Calculated properties

Within r2SCAN, CaRuP in P4/nmm is found to have an atomic volume of 18.6 Å3/atom. Within rVV10, W₄ReS₉Te in Cm is found to have an atomic volume of 19.5 Å3/atom. As measured, NiAs2 (Pnnm) has a volume of 16.29 Å³/atom (diffraction). Within r2SCAN, marcasite-type NiAs₂ is found to have an atomic volume of 16.2 Å3/atom. Mn₃B₂ in P4/mbm was studied in PBEsol, where its atomic volume equals 8.5 Å3/atom. Mg₂GaAl₂ in P2/m was studied in r2SCAN, where its atomic volume equals 18.4 Å3/atom. ordered Cd₀.₆Hg₀.₄S₀.₆Se₀.₄ in C2 was studied in PBEsol, where its atomic volume equals 26.3 Å3/atom. Experimentally, YH2 (Fm-3m) has a volume of 11.71 Å³/atom (diffraction). δ-YH₂ in Fm3̄m was studied in LDA, where its atomic volume equals 11.1 Å3/atom. ordered Ba₀.₅Sr₁.₅VO₄ in Amm2 was studied in PET-OMat-S (machine-learned potential), where its atomic volume equals 14.4 Å3/atom. Experiment gives Na2H4BO4Cl (P4/nmm) a volume of 10.64 Å³/atom (diffraction). Within PBEsol, Na2H4BO4Cl in P4/nmm is found to have an atomic volume of 10.4 Å3/atom. Pt₂Co₄NiIr₃Al₁₀ in Cm was studied in r2SCAN (remark: doubtful), where its atomic volume equals 12.9 Å3/atom. When AgO (C2/c) is measured, the volume is 13.33 Å³/atom (diffraction). AgO in P4₂/mmc was studied in PBEsol, where its atomic volume equals 14.3 Å3/atom. Y₂BiCu₃O₆ in C2/m was studied in SevenNet-0+D3(BJ) (machine-learned potential), where its atomic volume equals 16.0 Å3/atom. Within PBEsol, ordered Sn₀.₂₅Si₀.₇₅O₂ in P3m1 is found to have an atomic volume of 19.5 Å3/atom. Na5AuCl4 in C2/m was studied in PET-MAD-S 1.6 (machine-learned potential), where its atomic volume equals 22.8 Å3/atom. Y₂Se₃ in R3̄c was studied in r2SCAN, where its atomic volume equals 28.9 Å3/atom. ordered MnCoSi₀.₅Ge₀.₅ in P6̄m2 was studied in MACE-MPA-0 (machine-learned potential), where its atomic volume equals 12.0 Å3/atom. Within HSE06, CsNa₂TaS₄ in I4̄2m is found to have an atomic volume of 29.9 Å3/atom. Experiment gives La2O3 (Ia-3) a volume of 18.62 Å³/atom (diffraction). hexagonal La2O3 in P-3m1 was studied in PBEsol+D3, where its atomic volume equals 15.8 Å3/atom. Within PBEsol, Mg₅Rh₆Sn in Cmmm is found to have an atomic volume of 14.9 Å3/atom. RuPdZnGa in F4̄3m was studied in PET-MAD-S 1.6 (machine-learned potential), where its atomic volume equals 13.6 Å3/atom. BaCaIr2O8 in C2 was studied in r2SCAN, where its atomic volume equals 15.5 Å3/atom. Sc₂BiS in C2/m was studied in PET-MAD-S 1.6 (machine-learned potential), where its atomic volume equals 21.7 Å3/atom. Within r²SCAN+rVV10, TaNi₆Cu₅ in P2/m is found to have an atomic volume of 11.3 Å3/atom. Zn₂AgF₅ in Cmcm was studied in LDA, where its atomic volume equals 12.3 Å3/atom.